In experiments on Ca3Mn2O7 (Cmc21), the band gap is 1.29 eV (polycrystal, 295 K, diffuse reflectance). At the HSE06 level, Ruddlesden–Popper Ca3Mn2O7 (Cmc21) (remark: not the ground state) shows a calculated maximum gap around the Fermi energy of 1.895 eV, a calculated ε(lowest unoccupied) − ε(highest occupied) of 1.895 eV and a largest atomic spin magnetic moment of 2.706 μ_B.